First-principles data

* Sc3RuAl3Sn2 (P-62m): MACE-MPA-0 (machine-learned potential) polycrystalline shear modulus in the Voigt-Reuss-Hill approximation 45.76 GPa, Young's modulus (Voigt–Reuss–Hill average) 114.5 GPa, elastic tensor component C11 124.5 GPa, elastic tensor component C12 51.23 GPa, elastic tensor component C13 51.19 GPa, elastic tensor component C33 136.1 GPa
* ZrTi2Ag (P4/mmm): PET-OMAD-S (machine-learned potential) polycrystalline shear modulus in the Voigt-Reuss-Hill approximation 31.51 GPa, Young's modulus (Voigt–Reuss–Hill average) 85.49 GPa, elastic tensor component C11 137.4 GPa, elastic tensor component C12 58.63 GPa, elastic tensor component C13 97.67 GPa, elastic tensor component C33 122.6 GPa
* Ta3Cu (P4/mmm): EAM (force field) polycrystalline shear modulus in the Voigt-Reuss-Hill approximation 50.89 GPa, Young's modulus (Voigt–Reuss–Hill average) 136.4 GPa, elastic tensor component C11 183.1 GPa, elastic tensor component C12 133.0 GPa, elastic tensor component C13 121.9 GPa, elastic tensor component C33 165.1 GPa
* Ti3N (P6322): DFT-PBEsol polycrystalline shear modulus in the Voigt-Reuss-Hill approximation 76.12 GPa, Young's modulus (Voigt–Reuss–Hill average) 198.6 GPa, elastic tensor component C11 264.7 GPa, elastic tensor component C12 134.7 GPa, elastic tensor component C13 102.3 GPa, elastic tensor component C33 317.9 GPa
* FeNi7 (Fm-3m): EAM (force field) polycrystalline shear modulus in the Voigt-Reuss-Hill approximation 78.10 GPa, Young's modulus (Voigt–Reuss–Hill average) 203.3 GPa, elastic tensor component C11 223.7 GPa, elastic tensor component C12 144.1 GPa, elastic tensor component C44 122.3 GPa, Poisson's ratio (Hill) 0.301
* Ba2Sr2AsSbI2 (P2/m): DFT-PBEsol polycrystalline shear modulus in the Voigt-Reuss-Hill approximation 14.54 GPa, Young's modulus (Voigt–Reuss–Hill average) 36.59 GPa, Poisson's ratio (Hill) 0.259, longitudinal acoustic velocity (polycrystalline average) 3.078 km s⁻¹, v_t (polycrystal) 1.756 km s⁻¹
* TiRu2Ge (P4/mmm): DFT-PBEsol polycrystalline shear modulus in the Voigt-Reuss-Hill approximation 116.0 GPa, Young's modulus (Voigt–Reuss–Hill average) 301.0 GPa, elastic tensor component C11 377.1 GPa, elastic tensor component C12 197.3 GPa, elastic tensor component C13 168.8 GPa, elastic tensor component C33 401.5 GPa
* CsAg2RhCl6 (R-3): DFT-PBEsol polycrystalline shear modulus in the Voigt-Reuss-Hill approximation 6.02 GPa, Young's modulus (Voigt–Reuss–Hill average) 16.27 GPa, elastic tensor component C11 39.00 GPa, elastic tensor component C12 23.58 GPa, elastic tensor component C13 9.40 GPa
* SrMg5N2Sb2 (I4/mmm): PET-OMAD-S (machine-learned potential) polycrystalline shear modulus in the Voigt-Reuss-Hill approximation 55.01 GPa, Young's modulus (Voigt–Reuss–Hill average) 131.9 GPa, highest phonon frequency at q = 0 for the cell used in the calculation 480.4 cm-1, Poisson's ratio (Hill) 0.199, longitudinal acoustic velocity (polycrystalline average) 5.763 km s⁻¹, v_t (polycrystal) 3.532 km s⁻¹
* CsNa2BiBr6 (R3): PET-MAD-S 1.6 (machine-learned potential) polycrystalline shear modulus in the Voigt-Reuss-Hill approximation 4.79 GPa, Young's modulus (Voigt–Reuss–Hill average) 12.91 GPa, elastic tensor component C11 21.82 GPa, elastic tensor component C12 12.52 GPa, elastic tensor component C13 9.89 GPa, elastic tensor component C33 19.48 GPa
* Cu3Ir (I4/mmm): PET-MAD-S 1.6 (machine-learned potential) polycrystalline shear modulus in the Voigt-Reuss-Hill approximation 67.77 GPa, Young's modulus (Voigt–Reuss–Hill average) 181.7 GPa, elastic tensor component C11 238.0 GPa, elastic tensor component C12 157.1 GPa, elastic tensor component C13 172.2 GPa, elastic tensor component C33 235.4 GPa
* CuTlGeS4 (I-4): PET-OMat-S (machine-learned potential) polycrystalline shear modulus in the Voigt-Reuss-Hill approximation 17.61 GPa, Young's modulus (Voigt–Reuss–Hill average) 44.84 GPa, elastic tensor component C11 47.29 GPa, elastic tensor component C12 20.70 GPa, elastic tensor component C13 28.80 GPa, elastic tensor component C33 47.13 GPa
* TaB2 (Pmmn): MACE-MPA-0 (machine-learned potential) polycrystalline shear modulus in the Voigt-Reuss-Hill approximation 165.3 GPa, Young's modulus (Voigt–Reuss–Hill average) 401.4 GPa, Poisson's ratio (Hill) 0.214, longitudinal acoustic velocity (polycrystalline average) 6.470 km s⁻¹, v_t (polycrystal) 3.903 km s⁻¹, Debye temperature from elastic wave velocities 589.9 K; vs experimental value: TaB2 (P6/mmm): shear modulus = 228 GPa (powder), Young's modulus = 551 GPa (powder), Debye temperature = 452 K (calorimetric, low temperature, acoustic modes only convention, low-temperature heat capacity)
* YWB4 (P6/mmm): PET-OMat-S (machine-learned potential) polycrystalline shear modulus in the Voigt-Reuss-Hill approximation 187.2 GPa, Young's modulus (Voigt–Reuss–Hill average) 445.6 GPa, elastic tensor component C11 509.9 GPa, elastic tensor component C12 69.08 GPa, elastic tensor component C13 162.5 GPa, elastic tensor component C33 354.2 GPa
* Mg3ZnSe4 (P4/mmm): DFT-PBEsol polycrystalline shear modulus in the Voigt-Reuss-Hill approximation 44.39 GPa, Young's modulus (Voigt–Reuss–Hill average) 109.5 GPa, elastic tensor component C11 128.1 GPa, elastic tensor component C12 39.33 GPa, elastic tensor component C13 38.28 GPa
* Ta2V2GeSi (P4mm): PET-MAD-S 1.6 (machine-learned potential) polycrystalline shear modulus in the Voigt-Reuss-Hill approximation 71.89 GPa, Young's modulus (Voigt–Reuss–Hill average) 191.1 GPa, elastic tensor component C11 241.2 GPa, elastic tensor component C12 219.8 GPa, elastic tensor component C13 98.70 GPa, elastic tensor component C33 359.5 GPa
* TaMo3Ni2 (Fmm2): EAM (force field) polycrystalline shear modulus in the Voigt-Reuss-Hill approximation 112.0 GPa, Young's modulus (Voigt–Reuss–Hill average) 291.9 GPa, Poisson's ratio (Hill) 0.303, longitudinal acoustic velocity (polycrystalline average) 5.928 km s⁻¹, v_t (polycrystal) 3.149 km s⁻¹, Debye temperature from elastic wave velocities 430.9 K
* Li2TlPO4 (I-42m): DFT-PBEsol polycrystalline shear modulus in the Voigt-Reuss-Hill approximation 12.39 GPa, Young's modulus (Voigt–Reuss–Hill average) 34.96 GPa, elastic tensor component C11 97.14 GPa, elastic tensor component C12 69.33 GPa, elastic tensor component C13 41.91 GPa
* TiTa2Mo (F-43m): PET-OMat-S (machine-learned potential) polycrystalline shear modulus in the Voigt-Reuss-Hill approximation 18.08 GPa, Young's modulus (Voigt–Reuss–Hill average) 52.42 GPa, elastic tensor component C11 202.9 GPa, elastic tensor component C12 157.1 GPa, elastic tensor component C44 15.43 GPa, Poisson's ratio (Hill) 0.449
* Hf4NiGa (I422): DFT-PBEsol polycrystalline shear modulus in the Voigt-Reuss-Hill approximation 28.94 GPa, Young's modulus (Voigt–Reuss–Hill average) 80.96 GPa, elastic tensor component C11 187.0 GPa, elastic tensor component C12 113.3 GPa, elastic tensor component C13 114.2 GPa, elastic tensor component C33 149.0 GPa
* ZnScGaSe3Te (P1): DFT-PBEsol polycrystalline shear modulus in the Voigt-Reuss-Hill approximation 10.59 GPa, Young's modulus (Voigt–Reuss–Hill average) 28.28 GPa, Poisson's ratio (Hill) 0.335, longitudinal acoustic velocity (polycrystalline average) 2.991 km s⁻¹, v_t (polycrystal) 1.490 km s⁻¹
* W2VMo3Cr2 (I4mm): MACE-MPA-0 (machine-learned potential) polycrystalline shear modulus in the Voigt-Reuss-Hill approximation 112.4 GPa, Young's modulus (Voigt–Reuss–Hill average) 302.6 GPa, highest phonon frequency at q = 0 for the cell used in the calculation 307.4 cm-1, WMo2Cr–WV2Cr mixing energy (P4mm endmembers as reference) -31.82 meV atom⁻¹, Poisson's ratio (Hill) 0.346, longitudinal acoustic velocity (polycrystalline average) 6.429 km s⁻¹
* VAgAl2 (P4/mmm): PET-OMAD-S (machine-learned potential) polycrystalline shear modulus in the Voigt-Reuss-Hill approximation 41.07 GPa, Young's modulus (Voigt–Reuss–Hill average) 111.2 GPa, elastic tensor component C11 235.2 GPa, elastic tensor component C12 57.04 GPa, elastic tensor component C13 106.7 GPa, elastic tensor component C33 144.8 GPa
* Ti2PdAl8 (P4/mmm): EAM (force field) (remark: doubtful: it relaxed to a cell whose proportions differ from the given one's by over 8%) polycrystalline shear modulus in the Voigt-Reuss-Hill approximation 22.71 GPa, Young's modulus (Voigt–Reuss–Hill average) 61.51 GPa, elastic tensor component C11 90.82 GPa, elastic tensor component C12 59.47 GPa, elastic tensor component C13 60.91 GPa, elastic tensor component C33 88.46 GPa